Crystal	Space group	Case	Method	Result	lab value
trigonal InScN₂	No. 156	(0001) biaxial strain, ε = -1%	PBEsol	cell parameter a 3.500 Å; c 5.531 Å; calculated density 5.314 g/cm^3; average nearest-neighbour interatomic distance 2.105 Å; minimum first-shell distance around N 2.092 Å; longest center-to-vertex distance in the N coordination polyhedron 2.174 Å	-
Fe7Co4Ni3	P4/mmm	-	PBEsol	cell parameter a 2.854 Å; c 18.90 Å; calculated density 8.656 g/cm^3; average nearest-neighbour interatomic distance 2.425 Å; minimum first-shell distance around Ni 2.429 Å; longest center-to-vertex distance in the Ni coordination polyhedron 2.854 Å	-
In3GaAl2N6	P3m1	-	PBEsol	cell parameter a 3.330 Å; c 16.34 Å; calculated density 5.843 g/cm^3; average nearest-neighbour interatomic distance 1.992 Å; minimum first-shell distance around Ga 1.951 Å; longest center-to-vertex distance in the Ga coordination polyhedron 2.011 Å	-
trigonal MgSiN₂	No. 156	P = 12 GPa	PBEsol	cell parameter a 3.019 Å; c 5.158 Å; calculated density 3.279 g/cm^3; average nearest-neighbour interatomic distance 1.757 Å; ⟨dNN⟩ (Si site, 4-fold coordination) 1.804 Å	MgSiN2 (Pna21) at ambient pressure: density = 3140 kg/m³ (ceramic, 300 K)
orthorhombic GaAl₂P₃	No. 21	(010) biaxial strain, ε = -3%	PBEsol	cell parameter a 5.297 Å; b lattice parameter 16.86 Å; c 5.295 Å; calculated density 3.043 g/cm^3; average nearest-neighbour interatomic distance 2.340 Å; minimum first-shell distance around Al 2.340 Å	-
hexagonal AlBC	No. 187	-	r2SCAN	cell parameter a 2.724 Å; calculated density 2.891 g/cm^3; average nearest-neighbour interatomic distance 1.956 Å	-
trigonal CdZnS₂	No. 156	-	PBE	cell parameter a 4.008 Å; c 6.631 Å; calculated density 4.355 g/cm^3; average nearest-neighbour interatomic distance 2.412 Å	-
monoclinic BiSb₃Se₂Te₄	No. 8	(001) biaxial strain, ε = +1.6%	PBEsol	cell parameter a 20.40 Å; b lattice parameter 4.274 Å; c 7.197 Å; calculated density 6.626 g/cm^3; average nearest-neighbour interatomic distance 2.953 Å; minimum first-shell distance around Se 2.826 Å	-
TbFeGa4	Cmcm	-	PBE	cell parameter a 4.107 Å; b lattice parameter 15.69 Å; c 6.508 Å	-
monoclinic Ti₇IrSi₈	No. 6	(001) biaxial strain, ε = +0.5%	PBEsol	cell parameter a 4.965 Å; b lattice parameter 3.707 Å; c 12.53 Å; calculated density 5.417 g/cm^3; average nearest-neighbour interatomic distance 2.476 Å; minimum first-shell distance around Ti 2.504 Å	-
monoclinic SiGe	No. 8	(001) biaxial strain, ε = +2.4%	PBEsol	cell parameter a 13.34 Å; b lattice parameter 4.027 Å; c 6.724 Å; calculated density 3.774 g/cm^3; average nearest-neighbour interatomic distance 2.412 Å; minimum first-shell distance around Ge 2.406 Å	-
Zr2SSeTe2	P3m1	+1% uniaxial strain along [1-100]	PBE+D3(BJ)	cell parameter a 3.761 Å; c 12.94 Å; calculated density 5.787 g/cm^3; average nearest-neighbour interatomic distance 2.721 Å; minimum first-shell distance around S 2.553 Å; longest center-to-vertex distance in the S coordination polyhedron 2.557 Å	-
orthorhombic Zr₃HfO₈	No. 25	+1% axial strain in the [001] direction	r2SCAN	cell parameter a 3.590 Å; b lattice parameter 7.176 Å; c 5.265 Å; calculated density 7.104 g/cm^3; average nearest-neighbour interatomic distance 2.064 Å; minimum first-shell distance around O 2.054 Å	-
Zr3TiO8	P-4m2	at 5 GPa	PBEsol	cell parameter a 3.509 Å; c 10.18 Å; calculated density 5.954 g/cm^3; average nearest-neighbour interatomic distance 2.023 Å; minimum first-shell distance around Ti 1.979 Å; longest center-to-vertex distance in the Ti coordination polyhedron 1.979 Å	-
In₄Se₃S	-	nanosheet	r2SCAN	cell parameter a 3.997 Å; b lattice parameter 6.919 Å; average nearest-neighbour interatomic distance 2.606 Å; thickness between the outermost atoms 5.373 Å; minimum first-shell distance around S 2.541 Å; longest center-to-vertex distance in the S coordination polyhedron 2.550 Å	-
tetragonal LiLuCrO₄	No. 129	-	PBE+U	cell parameter a 3.575 Å; c 12.40 Å	-
orthorhombic NiAl₂	No. 71	-	PBE	cell parameter a 3.159 Å; b lattice parameter 3.210 Å; c 7.997 Å; calculated density 4.614 g/cm^3; average nearest-neighbour interatomic distance 2.550 Å; minimum first-shell distance around Ni 2.584 Å	-
monoclinic NbMoO₄	No. 12	(010) biaxial strain, ε = +1.2%	r2SCAN	cell parameter a 9.432 Å; b lattice parameter 3.991 Å; c 8.105 Å; calculated density 6.000 g/cm^3; average nearest-neighbour interatomic distance 1.983 Å; minimum first-shell distance around Nb 1.948 Å	-
InGaN2	Pmc21	+0.75% uniaxial strain along [010]	PBEsol	cell parameter a 3.330 Å; b lattice parameter 5.888 Å; c 5.440 Å; calculated density 6.618 g/cm^3; average nearest-neighbour interatomic distance 2.001 Å; minimum first-shell distance around N 1.943 Å	-
tetragonal BaSrNb₂O₆	No. 123	(001) biaxial strain, ε = -1.5%	PBEsol	cell parameter a 3.990 Å; c 8.180 Å; calculated density 6.463 g/cm^3; average nearest-neighbour interatomic distance 2.170 Å; minimum first-shell distance around Nb 1.995 Å; longest center-to-vertex distance in the Nb coordination polyhedron 2.079 Å	-
trigonal Ru₆Rh₇Co	No. 156	(0001) biaxial strain, ε = -2%	PBE	cell parameter a 2.660 Å; c 30.50 Å; calculated density 12.31 g/cm^3; average nearest-neighbour interatomic distance 2.637 Å; minimum first-shell distance around Ru 2.559 Å; longest center-to-vertex distance in the Ru coordination polyhedron 2.700 Å	-
spinel MnRh₂O₄	-	-	PBEsol	cell parameter a 8.540 Å; calculated density 6.925 g/cm^3; average nearest-neighbour interatomic distance 2.023 Å; minimum first-shell distance around Rh 2.044 Å; longest center-to-vertex distance in the Rh coordination polyhedron 2.044 Å	a = 8.613 Å (spinel)
rhombohedral HfZr₃WC₅	No. 160	+1.5% axial strain in the [112̄0] direction	PBEsol	cell parameter a 3.245 Å; c 39.60 Å; calculated density 9.518 g/cm^3; average nearest-neighbour interatomic distance 2.270 Å; minimum first-shell distance around Hf 2.280 Å; longest center-to-vertex distance in the Hf coordination polyhedron 2.320 Å	-
rhombohedral WMoZn₁₂	No. 166	(0001) biaxial strain, ε = -1.5%	PBE	cell parameter a 5.358 Å; c 26.88 Å; calculated density 7.935 g/cm^3; average nearest-neighbour interatomic distance 2.678 Å; minimum first-shell distance around Mo 2.679 Å; longest center-to-vertex distance in the Mo coordination polyhedron 2.719 Å	-
Ni3Sb	Pmmn	-	PBEsol	cell parameter a 4.224 Å; b lattice parameter 5.255 Å; c 4.477 Å; calculated density 9.954 g/cm^3; average nearest-neighbour interatomic distance 2.551 Å	a = 4.301, b = 5.35, c = 4.526 Å (diffraction, on the paper's own axes)
hexagonal KMo₃S₃	No. 176	(0001) biaxial strain, ε = -1.5%	PBEsol	cell parameter a 8.597 Å; c 4.401 Å; calculated density 4.989 g/cm^3; average nearest-neighbour interatomic distance 2.576 Å; minimum first-shell distance around S 2.455 Å; longest center-to-vertex distance in the S coordination polyhedron 2.563 Å	unstrained KMo3S3 (P63/m): a = 8.76, c = 4.42 Å
SnPb3O4	I4mm	+2.4% biaxial strain in the (001) plane	rev-vdW-DF2	cell parameter a 5.763 Å; c 9.653 Å; calculated density 8.332 g/cm^3; average nearest-neighbour interatomic distance 2.287 Å; minimum first-shell distance around O 2.235 Å; longest center-to-vertex distance in the O coordination polyhedron 2.380 Å	-
tetragonal Co₄AgCu₃	No. 139	+1.6% axial strain in the [001] direction	PBE	cell parameter a 3.536 Å; c 15.72 Å; calculated density 9.027 g/cm^3; average nearest-neighbour interatomic distance 2.500 Å; minimum first-shell distance around Cu 2.500 Å; longest center-to-vertex distance in the Cu coordination polyhedron 2.711 Å	-
rhombohedral Hf₃Ti₂N₅	No. 166	(0001) biaxial strain, ε = -1.6%	PBE	cell parameter a 3.098 Å; c 38.57 Å; calculated density 10.89 g/cm^3; average nearest-neighbour interatomic distance 2.189 Å; minimum first-shell distance around Ti 2.161 Å; longest center-to-vertex distance in the Ti coordination polyhedron 2.175 Å	-
monoclinic AgAl₃	No. 12	(001) biaxial strain, ε = +0.8%	PBEsol	cell parameter a 18.66 Å; b lattice parameter 2.945 Å; c 4.807 Å; calculated density 4.781 g/cm^3; average nearest-neighbour interatomic distance 2.751 Å; minimum first-shell distance around Al 2.735 Å	-
cubic Ba₂ZrTiO₆	No. 225	-	PBEsol	cell parameter a 8.154 Å; calculated density 6.246 g/cm^3; average nearest-neighbour interatomic distance 2.174 Å	-
SmRuSi	P4/nmm	-	PBEsol	cell parameter a 4.204 Å; c 6.677 Å; calculated density 7.868 g/cm^3; average nearest-neighbour interatomic distance 2.616 Å; minimum first-shell distance around Ru 2.398 Å; longest center-to-vertex distance in the Ru coordination polyhedron 2.398 Å	a = 4.183, c = 6.686 Å (diffraction)